Simulation summary

Task: estimate the PBE result for MgCdZnO3 in Imm2.
Answer: bulk modulus B 111 GPa

Q: What does PET-OMAD-S (machine-learned potential) give for InAlSe3 in P63/mmc?
A: The bulk modulus B is 66 GPa.

Task: estimate the PET-OMat-S (machine-learned potential) result for Mg in R-3m.
Answer: bulk modulus B 30 GPa
In experiments on Mg (P63/mmc), the bulk modulus is 35.6 GPa (polycrystal).

Task: estimate the MACE-MPA-0 (machine-learned potential) result for Ge₂CO₆ in C2, #5.
Answer: bulk modulus B 74 GPa

Q: What does PBE give for Si in C2/m?
A: The bulk modulus B is 81 GPa.
As measured, Si (Fd-3m) has a bulk modulus of 97.9 GPa (diamond anvil XRD).

Q: What does GFN1-xTB (tight binding) give for Al₆GaP₇ in R3m, #160?
A: The bulk modulus B is 68 GPa.

Q: What does PBEsol give for wurtzite gallium phosphide in P6₃mc, #186?
A: The bulk modulus B is 85 GPa.
When GaP (zincblende, F-43m) is measured, the bulk modulus is 88 GPa.

Task: estimate the Stillinger-Weber (force field) result for ordered ZnS₀.₈Se₀.₂ in R3m, #160.
Answer: bulk modulus B 83 GPa

Task: estimate the MACE-MPA-0 (machine-learned potential) result for MnFeNi6 in P4/mmm.
Answer: bulk modulus B 202 GPa

Q: What does r2SCAN give for delta-vanadium nitride (on the lattice of TiN) (remark: doubtful)?
A: The bulk modulus B is 172 GPa.
Experimentally, VN (Fm-3m) has a bulk modulus of 268 GPa (single crystal, film, Voigt-Reuss-Hill average of measured single-crystal elastic constants).

Task: estimate the MACE-MPA-0 (machine-learned potential) result for ZnAg in R3̄m, #166.
Answer: bulk modulus B 78 GPa

Q: What does SevenNet-l3i5 (machine-learned potential) give for BAl₂Sb₂As in P3m1, #156?
A: The bulk modulus B is 57 GPa.

Task: estimate the MACE-MPA-0 (machine-learned potential) result for ordered MnSe₀.₅Te₀.₅ in P4̄m2, #115 (remark: not the ground state).
Answer: bulk modulus B 42 GPa

Task: estimate the GFN1-xTB (tight binding) result for lonsdaleite (carbon) in P6₃/mmc, #194.
Answer: bulk modulus B 529 GPa
In experiments on C (diamond, Fd-3m), the bulk modulus is 443 GPa (polycrystal, CVD diamond).

Task: estimate the rSCAN result for rock-salt barium selenide.
Answer: bulk modulus B 39 GPa
In the lab, it shows a bulk modulus of 39.6 GPa (298 K, isothermal).

Task: estimate the SevenNet-l3i5 (machine-learned potential) result for Ni₂PtHfSi₄ in Pm, #6 (remark: doubtful: it relaxed to a cell whose proportions differ from the given one's by over 8%).
Answer: bulk modulus B 155 GPa